DFT results

tetragonal BeIn$_2$Se$_4$ (I-42m, tetragonal) by r²SCAN → density 5.03 g/cm³, energy above competing phases -5 meV/atom, cohesive energy 3.44 eV/atom
rutile SnO$_2$ by r²SCAN → volume 12 Å³ per atom [expt.: volume 11.91 Å³/atom (diffraction)]
Bi15Sc16OsO48 (P1) by r²SCAN (remark: the magnetic order is undecided) → largest atomic moment 0.54 μB, magnetisation 0.01 T, lead of parallel spins over the best other order 0.0 meV per magnetic atom
Sc4In2C (I4/mmm) by r²SCAN → calculated band gap 0.0 eV
tetragonal BiCu$_{16}$P$_{15}$N$_{32}$ (I-4, tetragonal) by r2SCANh → calculated band gap 1.3 eV
rhombohedral Hf$_2$Ta$_2$C$_3$ (10-17) (R-3m, rhombohedral) by r²SCAN (remark: on (10−17), next to Ta) → barrier to splitting adsorbed H2O in r2SCAN 0.20 eV, transition-state energy for splitting H2O in r2SCAN -0.606 eV, energy of H2O's fragments side by side in r2SCAN -2.50 eV
cubic Ca$_2$GeO$_4$ (Fd-3m, cubic) by HSE → calculated band gap 4.2 eV
orthorhombic Pt$_{31}$WS$_{32}$ (Imm2, orthorhombic) by r²SCAN → net moment 0.0 μB per atom